BaCd2Sb2 (P-3m1), (10-11) surface, 3.7 Å film; DFT-LDA; CBM depth below vacuum: 3.23 eV
tetragonal boron thiophosphate (I-4, #82), (100) surface plane, 13.2 Å thick; PBE0@PBE; CBM depth below vacuum: 2.67 eV
trigonal ordered Mg0.5Zn0.5O (P3m1, #156), (11-20) surface plane, 4.9 Å thick; HSE06@PBE; CBM depth below vacuum: 3.27 eV
trigonal CaCd2As2 (P-3m1, #164), (11-20) surface plane, 8.9 Å thick; PBE0@PBE; CBM depth below vacuum: 3.39 eV
zinc-blende indium phosphide, (110) surface plane, 14.5 Å thick; DFT (PBEsol); CBM depth below vacuum: 4.17 eV; vs experiment: electron affinity 4.4 eV ((110) face, derived from the photoelectric threshold)
TiSSe (P-3m1), sheet, 1 layer; PBE+D3(BJ); CBM depth below vacuum: 5.67 eV
trigonal ordered Ga0.5Al0.5N (P3m1, #156), (11-20) surface plane, 4.8 Å thick; DFT-LDA; CBM depth below vacuum: 4.30 eV
orthorhombic rubidium trisulfide (Cmc2_1, #36), (100) surface plane, 14.7 Å thick; DFT (PBE); CBM depth below vacuum: 3.06 eV
monoclinic In4TeSe2S (Pm, #6), nanosheet, 2 ML; PBEsol+D3(BJ) (remark: doubtful); CBM depth below vacuum: 4.61 eV
germanium selenide, nanosheet, -1% in-plane biaxial strain; PBE+D3(BJ) (remark: doubtful); CBM depth below vacuum: 2.97 eV
rhombohedral InGaPAs (R3m, #160), (11-20) surface plane, 6.2 Å thick; r2SCAN+D3(BJ); CBM depth below vacuum: 4.61 eV
SnSSe, neutral vacant tin site (next to 2 S and 4 Se) in a sheet, 27-atom supercell; DFT (PBE) (remark: doubtful); CBM depth below vacuum: 4.99 eV